According to PBE, a neutral Zn vacancy defect (site 1 of 2) in ordered Mg<sub>0.25</sub>Zn<sub>0.75</sub>O in Amm2, #38 (32-atom supercell) has a net spin moment of the cell of 1.91 μB and a largest spin moment on one atom of 0.299 μB.
At the vdW-DF level, Ta substituting for Ti (site 1 of 2) in Ba2SrTi3O9 in Pmm2 (8.33% Ta) shows a theoretical widest gap near the Fermi level of 1.973 eV and a theoretical gap between filled and empty levels of 0.000 eV.
According to HSE03, the (1 0 0) t-zirconium dioxide surface (thickness t = 9.1 Å) has an ionization potential of 5.86 eV.
According to PBEsol, a neutral S interstitial in Zn4SSeTe2 in P-42m (32-atom cell, from the pure elements) has a formation energy of 0.87 eV.
According to PBEsol, HfWC in P3m1, #156 has a lowest optical phonon at the zone centre (negative if imaginary) of 118.9 cm⁻¹.
At the rev-vdW-DF2 level, the (1 1 0) ordered W<sub>0.5</sub>Mo<sub>0.5</sub>Si<sub>2</sub> surface in Cmme, #67 (thickness t = 7.9 Å) shows a density of states within about 0.2 eV of the Fermi level of 0.431 states/eV per atom.
According to PBE+D3, a neutral In vacancy defect (site 2 of 2) in InS (indium monosulfide) in P-6m2, #187 (+3% biaxial strain in the (0001) plane, 32-atom supercell) (remark: doubtful: the moment doesn't fit the electron count, so bands are partly filled on this k-mesh) has a net spin moment of the cell of 0.591 μB and a largest spin moment on one atom of 0.053 μB.
At the rev-vdW-DF2 level, villiaumite (sodium fluoride) shows a shear modulus (Hill average) of 32.27 GPa, a Young's modulus (Hill average) of 77.19 GPa, an elastic constant C11 of 102.5 GPa, an elastic constant C12 of 12.24 GPa, an elastic constant C44 of 25.72 GPa and a Poisson's ratio (Hill average) of 0.196. When it is measured, the shear modulus is 30.7 GPa, the Young's modulus is 77 GPa (polycrystal, 298 K), the C11 is 97 GPa (cubic, single crystal, 298 K), the C12 is 22.9 GPa (4.2 K), the C44 is 28.2 GPa (B1, single crystal, 298 K, adiabatic) and the Poisson's ratio is 0.24 (cubic, 293 K, polycrystal average from single-crystal data).
According to rVV10, AgNO2 in Imm2 has a volume of 13.6 Å³/atom. In experiments on it, the volume is 14.10 Å³/atom (diffraction).
According to PET-OMat-S (machine-learned potential), Mo<sub>4</sub>AlCrN<sub>6</sub> in R3, #146 has an elastic Debye temperature of 709.6 K.
At the HSE06 level, the (1 0 0) ordered Ge<sub>0.5</sub>Si<sub>0.5</sub>O<sub>2</sub> surface in Cmmm, #65 (thickness t = 12.1 Å) shows an ionization potential of 9.34 eV.
According to PET-OMat-S (machine-learned potential), ordered Hf<sub>0.5</sub>Ti<sub>0.5</sub>MoO<sub>4</sub> in Pmmm, #47 has a highest zone-centre vibration of the computed cell of 788.5 cm⁻¹.
At the LDA level, the (1 0 0) tetragonal rutile stannic oxide surface (thickness t = 11.9 Å) shows an ionization potential of 8.13 eV. Measurements on SnO2 (P42/mnm) find an ionisation energy of 7.9 eV (valence band maximum relative to vacuum).
According to PBEsol, the (0001) facet of Ga<sub>2</sub>Se<sub>3</sub> (digallium triselenide) in P6<sub>1</sub>22, #178 (thickness t = 12.8 Å) has a theoretical band gap of 1.05 eV. As measured, bulk Ga2Se3 (β, Cc) has a band gap of 1.98 eV (300 K, indirect, optical absorption).
At the EAM (force field) level, D022 ZrAl3 in I4/mmm shows a volume of 18.5 Å³/atom.
At the HSEsol level, MoCrS<sub>4</sub> in P-6m2, #187 shows a theoretical widest gap near the Fermi level of 0.543 eV and a theoretical gap between filled and empty levels of 0.543 eV.
According to PBE, the (10-10) surface of delta′-NbN in P63/mmc (5.2 Å film) has a density of states within about 0.2 eV of the Fermi level of 0.784 states/eV per atom.
At the PBE level, a neutral H vacancy defect in K<sub>2</sub>HCl in R-3m, #166 (28-atom supercell) shows a net spin moment of the cell of 1.003 μB and a largest spin moment on one atom of 0.012 μB.
According to PBEsol, FeCo<sub>2</sub>Ni in P4/mmm, #123 has a lattice constant a of 2.444 Å, a lattice constant c of 7.087 Å, a density of 9.117 g/cm³, a mean distance to the nearest neighbour of 2.444 Å and a shortest distance between two atoms of 2.444 Å.
According to r²SCAN, a neutral Cu interstitial in Mg2Si in Fm-3m (24-atom cell, Si-rich) has a formation energy of 1.05 eV.
According to r2SCAN+D3(BJ), a sheet of GaTeCl in Pnnm (2 layers) has a hole mass (harmonic mean over directions) of 0.326 m_e.
At the PBE level, CuHf<sub>2</sub>Sb<sub>3</sub> in P-4m2, #115 shows a lattice constant a of 3.919 Å and a lattice constant c of 8.575 Å. Experiment gives it a = 3.922, c = 8.595 Å (diffraction).
According to LDA (VWN), the (11-20) ReRu surface in R-3m, #166 (thickness t = 9.5 Å) (remark: doubtful: it includes the strain energy of another functional's geometry) has a surface energy of 3.49 J/m2.
At the PET-OMAD-S (machine-learned potential) level, the (11-20) ScInAlN<sub>3</sub> surface in P3m1, #156 (thickness t = 4.7 Å) shows a surface energy of 2.37 J/m2.